Simulation summary

formula  space group  method  remark  result  expt.
Ti3In  Pm-3n  r²SCAN  -  density 5.94 g/cm3; decomposition energy (negative if stable) 15 meV per atom; atomization energy per atom 4.29 eV per atom; Fermi-level density of states 1.12 per eV per atom  -
monoclinic CuAc2CsSe6  C2/m  r2SCAN+rVV10  -  net magnetic moment μ 0.00 μ_B/atom  -
RbLi4Cl5  I-4  HSE  -  calculated minimum direct band gap 6.71 eV; density 2.00 g/cm3; decomposition energy (negative if stable) 42 meV per atom  -
NdPbSb3  C2/m  r2SCAN+rVV10  4f moments left out  net magnetic moment μ 0.00 μ_B/atom  -
β-CoCsO2  -  r²SCAN  -  highest magnetic moment on any atom 2.59 μ_B; μ_0M_s 0.00 T; FM stabilisation energy against the most favourable competing order -174 meV per magnetic atom  ordered moment = 2.628 μB (for Co, 300 K, neutron powder diffraction)
orthorhombic AcLuCl6  Pmma  r2SCAN+rVV10  -  calculated minimum direct band gap 4.17 eV  -
NiMo2O6  Pbcn  HSE  -  calculated minimum direct band gap 1.40 eV; density 5.92 g/cm3  -
Ba2Ag2CoO2Se2  I4/mmm  r²SCAN  -  ΔHf -1.49 eV per atom  -
trigonal PdTeSe  P3m1  r²SCAN  -  density 7.70 g/cm3; decomposition energy (negative if stable) 7 meV per atom; atomization energy per atom 3.29 eV per atom; Fermi-level density of states 0.42 per eV per atom  -
GdCo4B4  P42/nmc  GGA-PBE  -  density 8.21 g/cm3; decomposition energy (negative if stable) 27 meV per atom; atomization energy per atom 5.90 eV per atom; Fermi-level density of states 0.70 per eV per atom  -
CdPd2F6  P21/c  r²SCAN  -  calculated bandgap energy 1.93 eV  -
La3W2N7  I4/mmm  GGA-PBE  -  ΔHf -1.04 eV per atom  -
triclinic Mn3Li5F12  P1  r2SCAN+U  -  highest magnetic moment on any atom 4.20 μ_B; μ_0M_s 0.00 T; FM stabilisation energy against the most favourable competing order -4 meV per magnetic atom  -
tetragonal Li2BF5  I41/amd  GGA-PBE  -  density 2.36 g/cm3; decomposition energy (negative if stable) 41 meV per atom; atomization energy per atom 4.84 eV per atom  -
hexagonal BiCuCa  P63/mmc  r²SCAN  -  atomic volume 24.8 Å3/atom  -
rhombohedral Ge2SeS  R3m  HSE  -  calculated bandgap energy 0.71 eV  Ge2SeS (alloy, Pnma): band gap = 1.38 eV (polarised absorption and photoreflectance)
monoclinic PtCu3O4  P2/c  r²SCAN  -  density 8.26 g/cm3; decomposition energy (negative if stable) -2 meV per atom; atomization energy per atom 4.31 eV per atom  -
tetragonal lithium nitridovanadate  I-42m  r²SCAN  -  atomic volume 9.1 Å3/atom  Li7VN4 (P42/nmc): volume = 9.29 Å³/atom (diffraction)
Cs2KAcI6  R3  r2SCAN+rVV10  -  atomic volume 52.2 Å3/atom  -
tetragonal lithium perchlorate  I-4  HSE  -  net magnetic moment μ 0.00 μ_B/atom  -
rhombohedral Ga2CuKGe2  R-3m  HSE06+D3  -  net magnetic moment μ 0.00 μ_B/atom  -
hexagonal trisodium phosphide  P63cm  HSEsol  -  calculated minimum direct band gap 1.08 eV; density 1.83 g/cm3; decomposition energy (negative if stable) -150 meV per atom  Na3P (Na3As type, P63/mmc): density = 1.74 g/cm³ (298 K)
orthorhombic Ca2AgTlO4  Cmmm  r²SCAN  -  atomic volume 13.9 Å3/atom  -
monoclinic Cd3Sb2  P21/m  r2SCAN+rVV10  -  ΔHf -0.05 eV per atom  Cd3Sb2 (phase not stated): formation enthalpy = -4 kcal/mol (298 K)